C8H9NO (P-1): calculated and measured properties

### Volume
| source | value | notes |
|---|---|---|
| HSE06+D3 | 9.073 Å³/atom | calculated |
| r²SCAN+rVV10 | 8.74 Å³/atom | calculated |
| r²SCAN+D3(BJ) | 8.826 Å³/atom | calculated |
| rVV10 | 8.87 Å³/atom | calculated |
| experiment | 9.31 Å³/atom | 153 K, diffraction |